Computed values

Cs2Cu2ZrTe4 [C222], Hf_Zr, 1-in-4 replacement; HSE; calculated largest Eg near the Fermi energy 2.027 eV; calculated ε(lowest unoccupied) − ε(highest occupied) 2.027 eV
SrBe2N2 [I4/mcm], (101) surface, 8.9 Å film; r²SCAN; VBM depth below vacuum 3.80 eV
PtSn4-type IrSn4; GGA-PBEsol; mean atomic volume 22.8 Å^3/atom [experiment: IrSn4 (I41/acd): volume 22.66 Å³/atom (diffraction)]
Ti5Se4 [I4/m], (110) surface, 6.8 Å thick layer; GGA-PBEsol; DOS near EF (about ±0.2 eV) 0.531 states/eV per atom